Calculated properties

tetragonal Al<sub>4</sub>NPSb<sub>2</sub> [P-4m2, no. 115]
functional: hybrid DFT (HSE06)
volume per atom: 20.8 Å^3/atom

tetragonal PbSi<sub>3</sub> [P-4m2, no. 115]
functional: DFT (PBEsol)
volume per atom: 24.1 Å^3/atom

Sc2In3N5 [Imm2]
functional: DFT (r2SCAN)
volume per atom: 15.1 Å^3/atom

TaNbV2Al2 [Imm2]
functional: hybrid DFT (HSE06)
volume per atom: 15.4 Å^3/atom

orthorhombic ordered Ga<sub>0.75</sub>Al<sub>0.25</sub>Sb [Amm2, no. 38]
functional: hybrid DFT (HSE06)
volume per atom: 29.0 Å^3/atom

Ruddlesden–Popper Ba<sub>3</sub>Hf<sub>2</sub>S<sub>7</sub> [I4/mmm, no. 139]
functional: optB88-vdW
volume per atom: 26.7 Å^3/atom

wurtzite BP [P6<sub>3</sub>mc, no. 186], uniaxial [0001] strain of -3.6%
functional: MACE-MPA-0 (machine-learned potential)
volume per atom: 11.5 Å^3/atom
experimental value: unstrained BP (F-43m): volume = 11.68 Å³/atom (diffraction)

tetragonal CaInN [P4/nmm, no. 129]
functional: TM
volume per atom: 18.0 Å^3/atom

orthorhombic Al<sub>4</sub>As<sub>4</sub>GaSb [Imm2, no. 44], pressurized to 6 GPa
functional: optB88-vdW
volume per atom: 22.8 Å^3/atom

cubic InN [F-43m, no. 216], (110) plane strained biaxially by -4.5%
functional: SevenNet-l3i5 (machine-learned potential)
volume per atom: 15.4 Å^3/atom
experimental value: unstrained InN (P63mc): volume = 15.39 Å³/atom (diffraction)

Sc2InGaN4 [Cmmm]
functional: DFT (LDA)
volume per atom: 10.8 Å^3/atom

orthorhombic ordered AlP<sub>0.25</sub>As<sub>0.75</sub> [Amm2, no. 38]
functional: GFN1-xTB (tight binding)
volume per atom: 21.5 Å^3/atom